Computed values

We ran PET-OMAD-S (machine-learned potential) on SnSi4Ge2C3 (#8) and found that its shear modulus (VRH average) is 75.69 GPa, its aggregate Young's modulus Y (VRH) is 189.3 GPa, its Γ-point frequency of the computational cell's topmost phonon branch is 768.6 cm⁻¹, its energy of mixing ΔE_mix (reference states: SnSi4Ge5 and SnSi4C5, both in space group Cm) is 228.2 meV atom⁻¹, its νH is 0.250 and its Vickers hardness predicted by an empirical model is 11.43 GPa.

We ran PET-OMat-S (machine-learned potential) on CoIr3C (P4/mmm) and found that its shear modulus (VRH average) is 72.45 GPa, its aggregate Young's modulus Y (VRH) is 199.9 GPa and its Γ-point frequency of the computational cell's topmost phonon branch is 500.6 cm⁻¹.

When FeMnNi2 (#123) is calculated with MEAM (force field) (remark: doubtful: it relaxed to a cell whose proportions differ from the given one's by over 8%), the shear modulus (VRH average) is 66.50 GPa, the aggregate Young's modulus Y (VRH) is 176.4 GPa, the C11 is 307.1 GPa, the C12 is 80.38 GPa, the C13 is 116.9 GPa and the C33 is 283.8 GPa.

We ran rigid-ion Morse (force field) on SnSiGe2O8 (#2) and found that its shear modulus (VRH average) is 143.9 GPa, its aggregate Young's modulus Y (VRH) is 366.5 GPa, its Γ-point frequency of the computational cell's topmost phonon branch is 957.1 cm⁻¹, its energy of mixing ΔE_mix (reference states: SnGe3O8 and SnSi3O8, both in space group C2/m) is 6.164 meV atom⁻¹, its νH is 0.274 and its polycrystalline longitudinal sound velocity is 8.791 km/s.

When SnTiTe4 (#74) is calculated with PET-OMAD-S (machine-learned potential), the shear modulus (VRH average) is 9.24 GPa and the aggregate Young's modulus Y (VRH) is 24.89 GPa.

We ran EAM (force field) on ordered Zr0.5Ti0.5Ta6 (#148) and found that its shear modulus (VRH average) is 63.30 GPa, its aggregate Young's modulus Y (VRH) is 169.7 GPa, its C11 is 271.9 GPa, its C12 is 135.0 GPa, its C13 is 123.8 GPa and its C33 is 287.4 GPa.

When AlP3O9 (#9) is calculated with MACE-MPA-0 (machine-learned potential), the shear modulus (VRH average) is 59.69 GPa, the aggregate Young's modulus Y (VRH) is 139.2 GPa, the Γ-point frequency of the computational cell's topmost phonon branch is 1288 cm⁻¹, the νH is 0.166, the polycrystalline longitudinal sound velocity is 7.345 km/s and the transverse elastic wave velocity in the polycrystal is 4.647 km/s.

We ran DFT (PBEsol) on SiGeN2O (#4) and found that its shear modulus (VRH average) is 74.50 GPa, its aggregate Young's modulus Y (VRH) is 177.0 GPa, its energy of mixing ΔE_mix (reference states: Si2N2O and Ge2N2O, both in space group Cmc21) is 2.529 meV atom⁻¹, its νH is 0.188, its polycrystalline longitudinal sound velocity is 7.209 km/s and its transverse elastic wave velocity in the polycrystal is 4.469 km/s.

We ran PET-OMat-S+D3(BJ) (machine-learned potential) on beta-Sn3N4 and found that its shear modulus (VRH average) is 22.06 GPa, its aggregate Young's modulus Y (VRH) is 62.12 GPa, its C11 is 148.2 GPa, its C12 is 103.6 GPa, its C13 is 68.54 GPa and its C33 is 243.8 GPa. When Sn3N4 (γ, spinel, Fd-3m) is measured, the shear modulus is 64 GPa (nanoindentation).

When defect stannite In2HgTe4 is calculated with DFT (PBEsol), the shear modulus (VRH average) is 14.60 GPa, the aggregate Young's modulus Y (VRH) is 37.32 GPa, the C11 is 41.20 GPa, the C12 is 25.91 GPa, the C13 is 20.21 GPa and the C33 is 38.34 GPa. Measurements on In2HgTe4 (I-42m) find a C11 of 43.1 GPa (defect stannite, single crystal, 77 K or room temperature, ultrasonic pulse superposition), a C12 of 25.4 GPa (defect stannite, single crystal, 77 K, ultrasonic), a C13 of 21.8 GPa (defect stannite, single crystal, 77 K, ultrasonic) and a C33 of 44.7 GPa (defect stannite, single crystal, ultrasonic pulse superposition).

When ordered BiSb0.25As0.75 (#160) is calculated with PET-OMAD-S (machine-learned potential), the shear modulus (VRH average) is 21.88 GPa, the aggregate Young's modulus Y (VRH) is 56.04 GPa, the C11 is 84.62 GPa, the C12 is 31.01 GPa, the C13 is 28.90 GPa and the C33 is 49.58 GPa.

When SnTiGe4O12 (#5) is calculated with rigid-ion Morse (force field), the shear modulus (VRH average) is 58.99 GPa, the aggregate Young's modulus Y (VRH) is 150.5 GPa, the Γ-point frequency of the computational cell's topmost phonon branch is 1034 cm⁻¹, the energy of mixing ΔE_mix (reference states: TiGe2O6 and SnGe2O6, both in space group C2/c) is 1.583 meV atom⁻¹, the νH is 0.276 and the polycrystalline longitudinal sound velocity is 6.508 km/s.

We ran SevenNet-l3i5 (machine-learned potential) on AlScLa2O6 (#148) (remark: doubtful: the cell is unstable against strain in DFT) and found that its shear modulus (VRH average) is 74.68 GPa, its aggregate Young's modulus Y (VRH) is 194.9 GPa, its C11 is 286.7 GPa, its C12 is 133.8 GPa, its C13 is 96.19 GPa and its C33 is 277.6 GPa.

When Al2PAs (Pm) is calculated with PET-MAD-S 1.6 (machine-learned potential), the shear modulus (VRH average) is 43.59 GPa, the aggregate Young's modulus Y (VRH) is 109.0 GPa, the νH is 0.251 and the Vickers hardness predicted by an empirical model is 6.581 GPa.

We ran PET-OMat-S (machine-learned potential) on ordered Zr1.5Ti0.5N (#38) and found that its shear modulus (VRH average) is 105.5 GPa and its aggregate Young's modulus Y (VRH) is 263.1 GPa.

We ran DFT (PBE) on Cd2Ca2SbAsI2 (#42) and found that its shear modulus (VRH average) is 3.78 GPa, its aggregate Young's modulus Y (VRH) is 10.49 GPa, its Γ-point frequency of the computational cell's topmost phonon branch is 217.8 cm⁻¹, its energy of mixing ΔE_mix (reference states: CaCdAsI and CaCdSbI, both in space group Pmm2) is -0.671 meV atom⁻¹, its νH is 0.389 and its polycrystalline longitudinal sound velocity is 2.372 km/s.

When GaIn3PAs2Sb (#6) is calculated with DFT (PBEsol) (remark: doubtful), the shear modulus (VRH average) is 28.63 GPa, the aggregate Young's modulus Y (VRH) is 73.46 GPa, the νH is 0.283, the Vickers hardness predicted by an empirical model is 4.323 GPa, the polycrystalline longitudinal sound velocity is 4.181 km/s and the transverse elastic wave velocity in the polycrystal is 2.300 km/s.

We ran SevenNet-l3i5 (machine-learned potential) on ZrHfGe2O8 (#119) and found that its shear modulus (VRH average) is 83.45 GPa, its aggregate Young's modulus Y (VRH) is 219.3 GPa, its C11 is 344.6 GPa, its C12 is 74.64 GPa, its C13 is 134.5 GPa and its C33 is 421.2 GPa.

When AlInO3 (#161) is calculated with MACE-MPA-0 (machine-learned potential), the shear modulus (VRH average) is 91.25 GPa, the aggregate Young's modulus Y (VRH) is 231.6 GPa, the C11 is 344.3 GPa, the C12 is 148.2 GPa, the C13 is 84.69 GPa and the C33 is 231.5 GPa.

We ran SevenNet-l3i5 (machine-learned potential) on ordered In0.25Ga0.75N (#215) and found that its shear modulus (VRH average) is 76.69 GPa, its aggregate Young's modulus Y (VRH) is 198.3 GPa, its energy of mixing ΔE_mix (reference states: InN and GaN, both in space group F-43m) is 42.64 meV atom⁻¹, its νH is 0.293, its Vickers hardness predicted by an empirical model is 11.58 GPa and its polycrystalline longitudinal sound velocity is 6.509 km/s.

We ran SevenNet-0 (machine-learned potential) on Zn5S3Te2 (C2) and found that its shear modulus (VRH average) is 17.84 GPa and its aggregate Young's modulus Y (VRH) is 48.45 GPa.

When PdNiSi2 (Pmn21) is calculated with MACE-MPA-0 (machine-learned potential), the shear modulus (VRH average) is 66.63 GPa, the aggregate Young's modulus Y (VRH) is 175.4 GPa, the νH is 0.317, the polycrystalline longitudinal sound velocity is 6.035 km/s, the transverse elastic wave velocity in the polycrystal is 3.127 km/s and the Debye temperature from elastic constants is 437.8 K.

We ran PET-OMAD-S (machine-learned potential) on TiSn3S4Se4 (C2/m) and found that its shear modulus (VRH average) is 22.51 GPa, its aggregate Young's modulus Y (VRH) is 55.92 GPa, its Γ-point frequency of the computational cell's topmost phonon branch is 320.3 cm⁻¹, its νH is 0.242, its polycrystalline longitudinal sound velocity is 3.654 km/s and its transverse elastic wave velocity in the polycrystal is 2.131 km/s.

When GeSi13 (#160) is calculated with GFN1-xTB (tight binding), the shear modulus (VRH average) is 45.83 GPa, the aggregate Young's modulus Y (VRH) is 116.2 GPa, the C11 is 151.4 GPa and the C12 is 53.16 GPa.

When WSiC2 (#160) is calculated with PET-OMat-S (machine-learned potential), the shear modulus (VRH average) is 79.50 GPa, the aggregate Young's modulus Y (VRH) is 212.4 GPa, the C11 is 336.6 GPa, the C12 is 166.4 GPa, the C13 is 121.3 GPa and the C33 is 460.8 GPa.

When Zr3N4 (#220) is calculated with PET-OMat-S (machine-learned potential), the shear modulus (VRH average) is 22.11 GPa, the aggregate Young's modulus Y (VRH) is 62.39 GPa, the C11 is 127.5 GPa, the C12 is 110.7 GPa, the C44 is 41.23 GPa and the νH is 0.411. Measurements on Zr3N4 (Pnma) find a Young's modulus of 171.5 GPa (film, mean of five paired hardness and modulus readings).

When Al3ScZnMgO8 (#160) is calculated with rigid-ion Morse (force field), the shear modulus (VRH average) is 82.24 GPa, the aggregate Young's modulus Y (VRH) is 217.2 GPa, the Γ-point frequency of the computational cell's topmost phonon branch is 908.9 cm⁻¹, the energy of mixing ΔE_mix (reference states: MgZnAl4O8 and MgZnSc4O8, both in space group F-43m) is 48.10 meV atom⁻¹, the νH is 0.320 and the polycrystalline longitudinal sound velocity is 8.759 km/s.

We ran MACE-MPA-0 (machine-learned potential) on Pt2RbCs3Cl12 (#115) and found that its shear modulus (VRH average) is 5.98 GPa, its aggregate Young's modulus Y (VRH) is 14.79 GPa, its Γ-point frequency of the computational cell's topmost phonon branch is 318.4 cm⁻¹, its energy of mixing ΔE_mix (reference states: Cs2PtCl6 and Rb2PtCl6, both in space group Fm-3m) is 0.909 meV atom⁻¹, its νH is 0.236 and its polycrystalline longitudinal sound velocity is 2.192 km/s.

When Al2Ga2InSb5 (#160) is calculated with PET-OMat-S+D3(BJ) (machine-learned potential), the shear modulus (VRH average) is 25.72 GPa, the aggregate Young's modulus Y (VRH) is 65.77 GPa, the C11 is 87.97 GPa, the C12 is 32.68 GPa, the C13 is 26.85 GPa and the C33 is 97.39 GPa.

We ran LAK on B1 CaTe and found that its shear modulus (VRH average) is 36.74 GPa, its aggregate Young's modulus Y (VRH) is 86.66 GPa, its C11 is 95.24 GPa, its C12 is 19.97 GPa, its C44 is 36.15 GPa and its νH is 0.179.

When Mo3Mn3Pt2 (P-6m2) is calculated with MACE-MPA-0 (machine-learned potential), the shear modulus (VRH average) is 74.79 GPa, the aggregate Young's modulus Y (VRH) is 195.5 GPa, the C11 is 281.2 GPa, the C12 is 141.3 GPa, the C13 is 97.46 GPa and the C33 is 288.6 GPa.

When Zn3Cd5S4Se4 (#8) is calculated with MACE-MPA-0 (machine-learned potential), the shear modulus (VRH average) is 16.92 GPa, the aggregate Young's modulus Y (VRH) is 45.46 GPa and the νH is 0.343.